crystal  symmetry  case  measured  functional  remark  result
monoclinic Hf2Nb2Mo2C5  Cm  W_{Mo} defect (site 2 of 2), dopant: W, 25%  -  GGA-PBE  -  density of states N(E) averaged over approximately E_F ± 0.4 eV 0.347 states/eV per atom
monoclinic CdSe2O5 (001)  C2/c  7.8 Å thin film  -  GGA-PBEsol  -  surface formation energy 0.22 J m⁻²
orthorhombic ordered TiSi0.5Ge0.5  Pmmm  neutral v_{Si} defect, 32-atom supercell, referenced to the pure elements  -  PET-OMat-S (machine-learned potential)  -  energy of formation 1.78 eV
Pt2Cu2TeS3  I4/mmm  -  -  GGA-PBEsol  doubtful: the cell and its end members may not have kept one structure  mixing energy relative to PtCuTe2 and PtCuS2 in the P4/mmm structure 65.79 meV per atom
WO3  Pm-3m  neutral W vacancy, 32-atom cell  -  PBE+U  -  total spin magnetic moment of the cell 6 μB; largest atomic spin magnetic moment 0.841 μB
Th2Ag  -  (101) film, thickness ≈ 9 Å, Hg substituted for the outermost Ag  -  DFT-LDA  -  density of states N(E) averaged over approximately E_F ± 0.2 eV 1.392 states/eV per atom
rhombohedral zinc silicon nitride (ZnSiN2)  R3m  (11-20) surface, 9.2 Å thin film  -  GLLB-SC  -  calculated direct gap E_g,dir 2.735 eV
ScTaRu2  Fm-3m  (110) surface, 11.1 Å film  -  PET-MAD-S 1.6 (machine-learned potential)  -  surface formation energy 2.51 J m⁻²
rhombohedral CdSc2O4  R3m  In_{Cd} defect (4-fold site), 1 out of 4  -  GGA-PBEsol  -  substitution energy 0.58 eV
monoclinic Al6PSb2As3  Pm  -  -  r2SCAN meta-GGA  -  harmonic average of the effective mass of holes over crystal directions 0.259 m₀; mixing energy relative to Al6PAs5 and Al6PSb5 in the Pm structure 32.15 meV per atom
trigonal lithium gallium disulfide (LiGaS2)  P-3m1  -  -  GGA-PBEsol  -  E_form -0.95 eV per atom
LiAlO2  P41212  (001) surface, 11.0 Å film  -  rigid-ion Morse (force field)  -  surface formation energy 2.00 J m⁻²
C11b Hf2Cu  -  neutral v_{Hf} defect, (001)-oriented, in-plane biaxial strain of -1%, supercell size 27 atoms  -  GGA-PBEsol  -  density of states N(E) averaged over approximately E_F ± 0.4 eV 0.700 states/eV per atom
Si4Ge3C  P3m1  -  -  DFT-LDA  -  cell volume per atom 17.9 Å³/atom
Pt2SSe2Te  P3m1  -  -  PBE+D3(BJ)  -  cell parameter a 3.806 Å; c-axis length 9.591 Å; density ρ 9.768 g/cm^3; nearest-neighbor distance averaged over all atoms 2.532 Å; average spacing between adjacent layers 9.591 Å
gahnite (zinc aluminate)  -  -  -  HSE06@PBE  -  calculated largest energy gap near the Fermi level 5.684 eV; calculated occupied-unoccupied gap 5.684 eV
rhombohedral CdSnTe3  R3m  Sb_{Sn} defect, dopant: Sb, 14.3%  -  GGA-PBE  -  density of states N(E) averaged over approximately E_F ± 0.4 eV 0.593 states/eV per atom
orthorhombic ZrNb3 (010)  Cmmm  9.6 Å thin film  -  GGA-PBEsol  -  nearest-neighbor distance averaged over all atoms 2.809 Å; height difference between the highest and lowest nuclei in the film 7.527 Å; shortest interatomic distance 2.754 Å
rhombohedral Co3InSnS2  R-3m  Bi_{Sn} defect, 1 out of 4  -  PW91  -  total spin magnetic moment of the cell 1 μB; largest atomic spin magnetic moment 0.117 μB
trigonal MgCdZn2O4  P3m1  neutral v_{O} defect (next to 4 Zn), 32-atom supercell, referenced to the pure elements  -  GGA-PBE  doubtful: it includes the strain energy of another functional's geometry  energy of formation 3.57 eV
triclinic SbI3F8  P-1  -  -  DFT-LDA  -  cell volume per atom 17.3 Å³/atom
monoclinic ordered HfS0.5Se1.5  C2/m  sheet, 2 ML  bulk HfS0.5Se1.5 (alloy, P-3m1): band gap 1.35 eV (300 K, optical absorption edge)  PBE+D3(BJ)  -  calculated direct gap E_g,dir 0.529 eV
defect chalcopyrite cadmium selenogallate  -  -  -  revPBE  -  E_form -0.66 eV per atom
trigonal HfZrSSe3  P3m1  neutral Se_{S} defect, (0001)-oriented, in-plane biaxial strain of +0.75%, supercell size 24 atoms  -  PBE+D3(BJ)  -  calculated occupied-unoccupied gap 0.194 eV